Simulation summary

We ran HSE06 on HfRh2Pd [P4/mmm] and found that its elastic constant C13 is 171.4 GPa, its elastic constant C33 is 339.1 GPa, its elastic constant C44 is 142.8 GPa, its Poisson's ratio (Hill average) is 0.282, its longitudinal speed of sound in a polycrystal is 5.306 km/s and its transverse speed of sound in a polycrystal is 2.925 km/s.
When Ca2LaAgF8 [I4/mmm] is calculated with r2SCAN (remark: without LO-TO splitting), the highest zone-center phonon frequency is 421 cm⁻¹.
We ran HSE06 on Ba2 O7 Sb2 [Imma, no. 74] and found that its calculated band gap is 2.93 eV.
We ran PET-OMAD-S+D3(BJ) (machine-learned potential) on 3R-molybdenum diselenide (-0.75% uniaxial strain along [11-20]) (remark: without LO-TO splitting) and found that its highest zone-center phonon frequency is 355 cm⁻¹. When MoSe2 (monolayer, P63/mmc) is measured, the highest zone-centre phonon is 355.1 cm⁻¹ (monolayer, 4 K, near-resonant Raman).
When the Hf-Nb-In-Sn compound Hf4Nb4InSn [Cmmm, no. 65] is calculated with PET-OMat-S (machine-learned potential) (remark: without LO-TO splitting), the highest zone-center phonon frequency is 218 cm⁻¹.
When the lanthanum zinc nitride LaZnN [P42/mmc, no. 131] is calculated with MACE-MPA-0 (machine-learned potential), the formation energy is -0.62 eV per atom.
When the strontium magnesium nitride SrMg2N2 [P-3m1, no. 164] (-1% biaxial strain in the (0001) plane) is calculated with r2SCAN (remark: without LO-TO splitting), the highest zone-center phonon frequency is 516 cm⁻¹.
When TiTaWAg [P4mm] is calculated with MACE-MPA-0 (machine-learned potential) (remark: without LO-TO splitting), the highest zone-center phonon frequency is 238 cm⁻¹.
We ran HISS+SOC on ordered Mg0.5Hg0.5S0.25Se0.75 [P3m1, no. 156] (on the lattice of Cd2Hg2SSe3) and found that its calculated band gap is 1.17 eV.
When H1 Mg1 P1 Ra1 [P3m1, no. 156] is calculated with PBEsol, the bulk modulus is 43 GPa.
We ran PBEsol0 on the magnesium zinc oxide Mg5ZnO6 [P-6m2, no. 187] (at 4 GPa) and found that its calculated smallest direct gap is 5.374 eV.
We ran MACE-MPA-0+D3(BJ) (machine-learned potential) on ordered Mg0.25Hg0.25Zn0.5Te [P3m1, no. 156] (remark: without LO-TO splitting) and found that its highest zone-center phonon frequency is 263 cm⁻¹.
When Hg3MgSe4 [R3m] is calculated with r2SCAN, the density is 6.809 g/cm³, the mean distance to the nearest neighbour is 2.640 Å, the lattice constant a is 4.339 Å, the lattice constant c is 42.26 Å and the mean distance from the Mg site to its 4 nearest neighbours is 2.600 Å.
When the copper tantalum germanide CuTaGe [I4/mmm, no. 139] is calculated with PBEsol (remark: without LO-TO splitting), the highest zone-center phonon frequency is 272 cm⁻¹.
We ran PBEsol on C1 Ge3 [P3m1, no. 156] (-2.4% biaxial strain in the (10-10) plane) and found that its volume is 16.5 Å³ per atom.
When ordered CdS0.25Se0.25Te0.5 [P-42m, no. 111] (+2.25% shear strain between [001] and [100]) is calculated with HSE06, the calculated smallest direct gap is 1.310 eV, the energy relative to the unstrained cell is 1.053 meV/atom and the shear stress is 0.483 GPa.
When the W-Nb compound W3Nb [Pm-3n, no. 223] is calculated with MS2 (remark: doubtful), the density of states within about 0.2 eV of the Fermi level is 0.675 states/eV per atom.
When ordered Ge0.1Si0.9 [I-4, no. 82] is calculated with TASK (remark: doubtful), the mean electron effective mass is 0.26 electron masses.
When the cesium sodium molybdenum chloride CsNaMoCl6 [P312, no. 149] is calculated with HSE06, the calculated band gap is 1.51 eV.
When ordered InSe2.5S0.5 [P1, no. 1] (+2% uniaxial strain along [001], other dimensions held) is calculated with DD-r²SCANH, the calculated smallest direct gap is 1.708 eV.
We ran rigid-ion Morse (force field) on the barium cobalt oxide Ba2CoO3 [Immm, no. 71] (remark: doubtful: it relaxed to a cell whose proportions differ from the given one's by over 8%) and found that its bulk modulus is 68 GPa.
We ran PBEsol on Ge5 Si1 W3 [C2, no. 5] and found that its lowest optical phonon at the zone centre (negative if imaginary) is 114.1 cm⁻¹.
We ran PET-OMat-S (machine-learned potential) on NiCo2GeSi2 [P4mm] (remark: without LO-TO splitting) and found that its highest zone-center phonon frequency is 354 cm⁻¹.
When the zirconium titanium oxide ZrTi5O6 [P-62m, no. 189] is calculated with PBEsol, the elastic constant C33 is 425.2 GPa, the elastic constant C44 is 146.8 GPa, the highest zone-centre vibration of the computed cell is 596.2 cm⁻¹, the energy of mixing from TiO and ZrO in the P-62m structure is 25.78 meV/atom, the Poisson's ratio (Hill average) is 0.250 and the longitudinal speed of sound in a polycrystal is 8.541 km/s.